Within PBE, NaCu3TiSe4 [P-43m] is found to have a low-frequency dielectric constant of 7.8.
As measured, PbMoO4 (I41/a) has a static permittivity of 40.6 (along c, 297.5 K, dielectric measurement at 1.59 kHz). Within PBEsol, wulfenite (PbMoO4) [I41/a] is found to have a low-frequency dielectric constant of 25.8.
Within PBEsol, ordered Sc0.5Al0.5N [R-3m] is found to have a low-frequency dielectric constant of 31.3.
ordered Zr0.75Ti0.25O2 [P-43m] was studied in PBE, where its low-frequency dielectric constant equals 32.6.
BrCl2Mg6P3 [R32] was studied in PBEsol (remark: doubtful), where its low-frequency dielectric constant equals 10.7.
Cd5MgS6 [P31m] was studied in PBEsol, where its low-frequency dielectric constant equals 8.9.
Within PBEsol, ordered Si0.75Ge0.25O2 [P1] is found to have a low-frequency dielectric constant of 3.7.
Within PBEsol, LiNaO6Ta2 [R3] is found to have a low-frequency dielectric constant of 48.5.
Within PBEsol, AlBP2 [P-4m2] (remark: doubtful) is found to have a low-frequency dielectric constant of 11.4.
Within r2SCAN, Ge3N8SiSn2 [Pm] is found to have a low-frequency dielectric constant of 11.2.
Experimentally, MoNa2O4 (Fd-3m) has a static permittivity of 4.1 (ceramic, microwave, 13.394 GHz). Within PBEsol, MoNa2O4 [Fd-3m] is found to have a low-frequency dielectric constant of 6.3.
LiNO3 [R-3c] was studied in PBEsol, where its low-frequency dielectric constant equals 7.0.
ordered Cs0.25Rb0.75F [Pm-3m] was studied in PBEsol, where its low-frequency dielectric constant equals 8.4.
Zn4Te3Se [P-43m] was studied in PBEsol (remark: doubtful), where its low-frequency dielectric constant equals 11.5.
Measurements on Ba0.5Sr0.5TiO3 (alloy, Pm-3m) find a static permittivity of 1164 (dielectric measurement at 1 kHz). BaSrTi2O6 [R3m] was studied in PBEsol, where its low-frequency dielectric constant equals 105.1.
ordered In0.5Al0.5N [P3m1] was studied in r2SCAN, where its low-frequency dielectric constant equals 10.1.
As measured, SeSr (Fm-3m) has a static permittivity of 8.5. Within PBEsol, rock-salt SeSr is found to have a low-frequency dielectric constant of 11.5.
AsBr3Cl2Mg4 [P-62m] was studied in PBEsol, where its low-frequency dielectric constant equals 10.8.
Within PBEsol, LuO6Y3 [Cm] is found to have a low-frequency dielectric constant of 20.0.
Within PBEsol, ordered BeTe0.5Se0.5 [P-4m2] is found to have a low-frequency dielectric constant of 8.3.
ordered Ba0.5Sr0.5Cl2 [P4/mmm] was studied in PBEsol, where its low-frequency dielectric constant equals 7.8.
ordered Mg0.5Zn0.5O [Pmc21] was studied in PBE, where its low-frequency dielectric constant equals 7.7.
GeN4SiSn [Pm] was studied in r2SCAN, where its low-frequency dielectric constant equals 10.3.
Within PBEsol, Y2AlGaO6 [R3] is found to have a low-frequency dielectric constant of 25.2.